formula & space group & case & method & remark & average electron effective mass [m0] & experimental value \\
\hline
C10H6F6N2O2 & P-1 & 4 GPa & HSE06+D3(BJ) & - & 1.72 & - \\
Ga4AlAs3Sb2 & Imm2 & 1 GPa & DFT (r2SCAN) & - & 0.06 & - \\
BaSr2MgTe4 & P2/m & - & DFT (r2SCAN) & doubtful & 0.21 & - \\
coesite (silica) & - & (010) biaxial strain, ε = -0.8% & N12 & - & 0.52 & SiO2 (amorphous): electron mass 0.5 m_e (film, tunnelling effective mass, thermally grown thin oxide, Fowler-Nordheim tunnelling) \\
C8H7BrO2 & P-1 & +1% biaxial strain in the (001) plane & rVV10 & - & 6.06 & - \\
Ag3AsO3 & R3c & - & DFT (LDA) & - & 1.11 & - \\
Tl2CdGeS4 & I-42m & - & WC & - & 0.41 & - \\
InAl5N6 & P3m1 & - & DFT (r2SCAN) & - & 0.43 & - \\
HoY2O4I & P4/mmm & - & mBEEF & - & 0.92 & - \\
C8H10Se4 & P21 & - & rVV10 & - & 3.91 & - \\
lithium calcium lutetium fluoride (LiCaLuF6) & P3 & +1.6% uniaxial deformation along [1-100] & DFT (r2SCAN) & doubtful: the differences between the cells may be largely numerical noise or rounding & 0.59 & - \\
Ir2SbAsS2 & P21 & strained +4.5% in shear between [100] and [010] & DFT-PBEsol & doubtful & 0.65 & - \\
Cu2HgSiS2TeSe & P1 & - & DFT (r2SCAN) & - & 0.11 & - \\
C10H12O8 & P-1 & at 2 GPa & rVV10 & doubtful & 4.54 & - \\
In2CS & I-42d & - & hybrid DFT (HSE06) & - & 0.11 & - \\
C3H12GaN & R3m & - & r2SCAN+D3(BJ) & doubtful & 2.11 & - \\
zirconium tin sulfide (Zr2SnS6) & P-3m1 & ε_biax = -3.6% in the (0001) plane, all other strains zero & HSE06+D3 & - & 0.50 & - \\
mercury cadmium sulfide (HgCd3S4) & R3m & - & GAM & - & 0.11 & - \\
MnCN2 (manganese carbodiimide) & P-6m2 & - & DFT (r2SCAN) & - & 1.38 & - \\
CsCl-type cesium bromide & Pm-3m & (110) biaxial strain, ε = -2.4% & vdW-DF2 & - & 0.31 & - \\
beryllium zinc selenide (BeZn3Se4) & P-43m & under uniaxial strain of +3% in the [001] direction, other dimensions fixed & DFT-PBEsol & - & 0.13 & - \\
XeF2 (xenon difluoride) & I4/mmm & - & rVV10 & - & 1.15 & - \\
sodium thorium antimonide (Na2ThSb2) & P-3m1 & strained +1.5% in shear between [1-100] and [11-20] & hybrid DFT (HSE06) & doubtful & 0.55 & - \\
C26H18N4Ni & Cmc21 & at 1.5 GPa & DFT (r2SCAN) & - & 2.13 & - \\
Ba2Ag2ZnO2Te2 & I4/mmm & - & TASK & - & 0.18 & - \\
Sb2SeS2 & - & 2D slab, +1.5% in-plane biaxial strain & DFT-PBEsol & - & 0.20 & - \\
spinel In2CdS4 & - & - & DFT (LDA) & - & 0.10 & electron mass 0.19 m_e (single crystal, density-of-states mass from Seebeck and Hall measurements) \\
YAP (yttrium orthoaluminate) & - & (100) biaxial strain, ε = +2% & DFT-PBEsol & - & 1.55 & - \\
GeH3Cl (chlorogermane) & Cmc21 & (001) biaxial strain, ε = -2% & HLE17 & - & 0.75 & - \\
wurtsalt ZnZrN2 & P3m1 & - & BLYP & doubtful & 1.97 & - \\
magnesium cadmium zinc sulfide (Mg4CdZnS6) & P2/m & 4 GPa & optB86b-vdW & - & 0.31 & - \\
Mg2SnO4 (magnesium orthostannate) & C2/m & - & DFT (LDA) & - & 0.29 & - \\